First-principles data

Task: estimate the r2SCAN meta-GGA result for a monoclinic Ca₃Ga₂P₄(100) slab in C2/c, No. 15.
Answer: surface energy 0.69 J/m2

Q: What does r2SCAN meta-GGA give for an orthorhombic Sc₄ZrN₅(010) slab in Immm, No. 71 (remark: on (010), N next to Sc, H to N and Sc)?
A: The barrier to splitting adsorbed NH3 in r2SCAN is 0.60 eV and the transition-state energy for splitting NH3 in r2SCAN is -0.07 eV.

Task: estimate the DD-RSH-CAM with spin-orbit coupling result for monoclinic ScMoO₄ in C2/m, No. 12.
Answer: calculated excess of the least direct gap over the band gap by DD-RSH-CAM 0.19 eV

Task: estimate the r2SCAN meta-GGA result for a boron interstitial defect (Bᵢ) in hexagonal MoNiP₂ in P6₃/mmc, No. 194.
Answer: binding energy of one added B atom -2.47 eV, volume that one added B atom takes up 7.8 Å³ and change of the cell's net moment with one B atom added 0.00 μB

Task: estimate the r²SCAN+rVV10 result for AgCd2AlS4 in Pmn21.
Answer: calculated least direct gap 1.97 eV

Q: What does r2SCAN meta-GGA give for monoclinic La₂Mo₃O₁₂ in C2/c, No. 15?
A: The calculated band gap is 4.03 eV.
Experiment gives it a band gap of 3.6 eV (crystalline La2Mo3O12 with isolated MoO4 tetrahedra, powder, diffuse reflectance).

Q: What does DFT-LDA give for orthorhombic Ti₃Ru in Immm, No. 71?
A: The calculated band gap is 0.00 eV.

Task: estimate the r²SCAN+rVV10 result for tetragonal BaSnSb₂ in I4/mcm, No. 140.
Answer: density 6.20 g/cm³, energy above competing phases 7 meV/atom, cohesive energy 3.49 eV/atom and states at Fermi level 0.15 per eV per atom

Task: estimate the r2SCAN meta-GGA result for rhombohedral KZn₄Sb₃O₁₂ in R3, No. 146.
Answer: binding energy of a hydrogen-like donor 52.2 meV, orbital radius of a hydrogen-like donor 14.3 Å and static permittivity that screens a point charge 9.7

Q: What does r2SCAN meta-GGA give for a monoclinic Ho₂HgO₄(001) slab in C2/m, No. 12?
A: The surface energy is 0.66 J/m2.

Q: What does a calculation of effective masses (r²SCAN on HSE06's structure, without spin-orbit coupling) give for InAl2N3 in Cmc21?
A: The distance from the electrons' edge to the other spin's is 0.00 eV, the electrons' distance to the next band at their edge is 2.41 eV, the holes' least distance to the next band, among the states near their edge is 0.00 eV, the hole mass in the lightest direction is 0.83 mₑ, the hole mass in the heaviest direction is 2.92 mₑ and the distance from the holes' edge to the other spin's is 0.00 eV.

Q: What does r²SCAN+rVV10 give for monoclinic RuIn₁₅Sb₈P₈ in C2, No. 5?
A: The bulk modulus is 58 GPa.

Q: What does r2SCAN meta-GGA give for rhombohedral K₄Sn₂Si₃O₁₂ in R3̄c, No. 167?
A: The density is 3.95 g/cm³, the energy above competing phases is 24 meV/atom and the cohesive energy is 5.19 eV/atom.

Task: estimate the r²SCAN+U result for monoclinic Ti₃V₅O₁₆ in Cm, No. 8.
Answer: formation energy -2.65 eV/atom

Task: estimate the r2SCAN meta-GGA result for orthorhombic K₂CuNbSe₄ in Fddd, No. 70.
Answer: electronic permittivity by r2SCAN 4.83

Q: What does r2SCAN meta-GGA give for a nitrogen interstitial defect (Nᵢ) in orthorhombic Hf₃TaGa₂ in Fmm2, No. 42?
A: The binding energy of one added N atom is 2.34 eV, the volume that one added N atom takes up is 8.5 Å³ and the change of the cell's net moment with one N atom added is 0.00 μB.